DFT results

At the DFT (r2SCAN) level, Pb2Zn3S4Se (R3m) shows a calculated minimum direct band gap of 1.482 eV.
According to PBE0@PBE, cubic K2PtBr6 (Fm-3m) (+3.6% shear strain between [110] and [001]) has a calculated minimum direct band gap of 2.804 eV.
At the PW91 level, a nanosheet of ordered Mg0.5Cd0.5Cl2 (+2% in-plane uniaxial strain perpendicular to the shortest lattice vector) shows a calculated minimum direct band gap of 4.426 eV.
According to HSE06@PBE, SnGeSi4 (Imm2, no. 44) ((001) biaxial strain, ε = +0.5%) has a calculated minimum direct band gap of 0.814 eV.
At the HSE06@PBE level, ordered Mg0.25Zn0.75O (Pmm2, no. 25) shows a calculated minimum direct band gap of 3.002 eV. In experiments on Mg0.25Zn0.75O (alloy, wurtzite, P63mc), the band gap is 3.8 eV (film, 300 K, optical absorption).
At the DFT-LDA level, trigonal Se (P3221, no. 154) shows a calculated minimum direct band gap of 0.227 eV. Measurements on it find a smallest direct gap of 1.95 eV (at an unstated temperature).
At the DFT (PBEsol) level, ordered MgGe0.5Si0.5N2 (Pc, no. 7) (ε = +1.6% along [100], all other strain components zero) shows a calculated minimum direct band gap of 3.465 eV.
According to HSE06@PBE, PbSb2O6-type SrSb2O6 ((0001) biaxial strain, ε∥ = +3%, ε⊥ = 0) has a calculated minimum direct band gap of 4.016 eV.
At the hybrid DFT (HSE06) level, AuInCl4 (C2/m, no. 12) shows a calculated minimum direct band gap of 2.187 eV.
At the GW (G₀W₀@PBEsol) level, cubic GeS (Fm-3m, no. 225) (remark: doubtful: the gap is so narrow that the bands may be crossed or inverted) shows a calculated minimum direct band gap of 0.117 eV. In experiments on GeS (Pnma), the smallest direct gap is 1.6 eV (single crystal, room-temperature absorption).
At the DFT (PBEsol) level, CdGa2O4 (R3m, no. 160) shows a calculated minimum direct band gap of 1.483 eV. Measurements on CdGa2O4 (Fd-3m) find a band gap of 3.5 eV (powder, diffuse reflectance).
According to DFT (PBE), Ba2YInSe5 (Cmc21, no. 36) ((001) biaxial strain, ε = +1%) has a calculated minimum direct band gap of 1.177 eV. Experimentally, unstrained Ba2YInSe5 (Cmc21) has a band gap of 2.31 eV (powder, diffuse reflectance).
According to DFT (PBE), Li2AgP (Cmcm) (remark: doubtful: the gap is so narrow that the bands may be crossed or inverted) has a calculated minimum direct band gap of 0.169 eV.
At the r2SCAN+rVV10 level, ordered GeSe0.5Te0.5 (P21/m, no. 11) (applied [010]–[100] shear of +2.4%) shows a calculated minimum direct band gap of 0.367 eV.
At the SCAN level, Cd3HgZn2S6 (Cm, no. 8) (ε = +2.4% along [100], all other strain components zero) shows a calculated minimum direct band gap of 1.160 eV.
According to rVV10, ordered Ga1.5Al0.5O3 (Cm, no. 8) has a calculated minimum direct band gap of 2.353 eV. As measured, Ga1.5Al0.5O3 (alloy, monoclinic beta, C2/m) has a band gap of 5.15 eV (film, XPS energy loss onset).
At the hybrid DFT (HSE06) level, InAlP2 (P-4m2) (+2% uniaxial strain along [001], other dimensions held) shows a calculated minimum direct band gap of 2.391 eV. Experimentally, Al0.5In0.5P (alloy, F-43m) has a smallest direct gap of 2.61 eV (film, 6e+17 carriers per cm³, p-type cladding layer in laser structure, photoreflectance).
According to DFT (PBE), TiSnPt2S8 (C2/m, no. 12) has a calculated minimum direct band gap of 0.690 eV.
According to hybrid DFT (HSE06), PbZnTe2 (P-4m2, no. 115) (in the CdZnTe2 lattice) has a calculated minimum direct band gap of 1.569 eV.
At the HSEsol level, ordered Ba0.5Sr0.5Hf0.5Ti0.5O3 (Pmm2, no. 25) shows a calculated minimum direct band gap of 4.067 eV.
At the DFT (r2SCAN) level, ordered PbZr0.5Ti0.5O3 (P4mm, no. 99) ((001) biaxial strain, ε = -1.2%) shows a calculated minimum direct band gap of 2.673 eV.
At the DFT-LDA level, ordered Hf0.25Ti0.75O2 (C222, no. 21) (uniaxial strain ε = +1.5% along [100]) shows a calculated minimum direct band gap of 2.187 eV.
According to rVV10, MoSTe (R3m, no. 160) (uniaxial strain ε = +2% along [1-100]) has a calculated minimum direct band gap of 1.239 eV.
At the DFT (PBE) level, ordered Sr0.5Ca0.5HfO3 (P4/mmm, no. 123) (pressurized to 8 GPa) shows a calculated minimum direct band gap of 4.017 eV.